First-principles data

| Formula | Space group | System | Method | Calculated band gap [eV] | experiment |
|---|---|---|---|---|---|
| ThOs2B2 | Fddd | +1.5% biaxial strain in the (010) plane, other dimensions held | GGA-PBEsol | 0.0 | - |
| LiCaSnNbO6 | F-43m | - | HSE06@PBE | 5.6 | - |
| InBSF4 | F-43m | - | GGA-PBEsol | 0.0 | - |
| YAu2Tl | Fm-3m | at 1.5 GPa | WC | 0.0 | - |
| ordered W0.5Mo0.5Te2 | - | two-dimensional structure, -1.6% biaxial strain in its plane | GGA-PBE | 1.2 | - |
| CdGeCl6 | - | two-dimensional structure | HSE06@PBE | 4.0 | - |
| ordered Na2Mo0.5W0.5O4 | F-43m | +2.4% uniaxial strain along [110], other dimensions held | r²SCAN | 4.9 | - |
| LiAg | Pm-3m | on the lattice of LiIn | GGA-PBEsol | 0.0 | - |
| ordered Mg0.5Zn0.5O | P4/mmm | -3% biaxial strain in the (001) plane | PBE0@PBE | 4.4 | Mg0.5Zn0.5O (alloy): band gap = 4.5 eV (film, metastable solid solution) |
| BiSbO2Te2 | Cmmm | - | PBE+D4 | 0.0 | - |
| ZrMoN2 | P-6m2 | +1.5% biaxial strain in the (0001) plane | r²SCAN | 0.0 | - |
| ordered In0.5Al0.5P0.25As0.75 | Pmm2 | - | HSE | 1.6 | - |
| HfZrO4 | P-4m2 | -1.5% uniaxial strain along [001] | B3LYP | 6.1 | - |
| ordered W0.5Mo0.5O2 | Cmmm | - | PW91 | 0.0 | - |
| ordered W0.375Mo0.625 | Cmm2 | +3.6% uniaxial strain along [100] | LDA | 0.0 | - |
| ordered CdSe0.5Te0.5 | R-3m | +2.4% uniaxial strain along [0001], other dimensions held | GGA-PBEsol | 0.0 | - |
| ordered Hf0.5Ti0.5O2 | P-4m2 | at 10 GPa | GGA-PBEsol | 2.4 | Hf0.5Ti0.5O2 (orthorhombic, Pbcn): optical gap = 3.42 eV (film, as deposited, indirect allowed transition, XPS Hf:Ti 0.48:0.52, optical absorption) |
| CoNi3Si2 | Pmc21 | +3% shear strain between [100] and [010] | LDA | 0.0 | - |
| ordered In0.75Ga0.25P | P-43m | -3% uniaxial strain along [110], other dimensions held | PBE0@PBE | 2.0 | In0.75Ga0.25P (P63mc): band gap = 1.6 eV (nanostructure, 10 K, photoluminescence assigned to band-to-band emission) |
| MnCl2 | C2/m | +1.2% biaxial strain in the (001) plane | rev-vdW-DF2 | 1.7 | - |
| AlGaHfMoO8 | Cm | -2.4% biaxial strain in the (010) plane | HSE06@PBE | 3.6 | - |
| 6H-SiC | P63mc | -1% biaxial strain in the (10-10) plane | GGA-PBE | 2.0 | unstrained SiC (6H, P63mc): band gap = 3.0 eV (UV-Vis-NIR transmission) |
| Ag2O3 | Fdd2 | +0.8% uniaxial strain along [001] | HSE06@PBE | 1.7 | - |
| ordered Hf0.5Zr0.5S1.5Se0.5 | P3m1 | +3.6% biaxial strain in the (0001) plane, other dimensions held | HSE06@PBE | 1.8 | - |